When BaSrPd [#74] is calculated with DFT-r2SCAN, the ΔEf is -0.43 eV atom⁻¹. We ran DFT-r2SCAN on Rb₃NaCr₂O₈ [#164] and found that its ΔEf is -2.14 eV atom⁻¹. We ran r²SCAN+U on Rb₂Cu₃NiF₁₂ [#166] and found that its ΔEf is -2.20 eV atom⁻¹. We ran r²SCAN+rVV10 on tin monoxide [#87] and found that its ΔEf is -1.30 eV atom⁻¹. Experimentally, SnO (P4/nmm) has a formation enthalpy of -285.8 kJ/mol (298 K, Barin thermochemical tables). We ran DFT-r2SCAN on Ca₄GeS₅ [#79] and found that its ΔEf is -1.99 eV atom⁻¹. We ran DFT-r2SCAN on Sc₃Ir₄Al₈ [#225] and found that its ΔEf is -0.98 eV atom⁻¹. When Zr₄Ni [#139] is calculated with DFT-r2SCAN, the ΔEf is -0.12 eV atom⁻¹. We ran DFT-r2SCAN on Zr₃Zn [#123] and found that its ΔEf is -0.13 eV atom⁻¹. We ran DFT-r2SCAN on Sr₂UHfP₄ [#10] and found that its ΔEf is -1.37 eV atom⁻¹. When NaTlBr₂ [#166] is calculated with r²SCAN+rVV10, the ΔEf is -1.35 eV atom⁻¹. When Sn₅Sb₄Se [#139] is calculated with r²SCAN+rVV10, the ΔEf is -0.08 eV atom⁻¹. When CuFeCl₅ [#2] is calculated with r²SCAN+U+rVV10, the ΔEf is -0.82 eV atom⁻¹. We ran r²SCAN+rVV10 on BaCa₂MnSe₄ [#63] and found that its ΔEf is -1.98 eV atom⁻¹. When B2 NiGa [Pm-3m] is calculated with DFT-r2SCAN, the ΔEf is -0.36 eV atom⁻¹. Experimentally, it has a formation enthalpy of -89.7 kJ/mol (give or take 0.02, by high-temperature direct synthesis calorimetry). When Li(O₂)₄ [#166] is calculated with r²SCAN+rVV10, the ΔEf is -0.36 eV atom⁻¹. When CaHfTi₂O₇ [#2] is calculated with DFT-r2SCAN, the ΔEf is -3.52 eV atom⁻¹.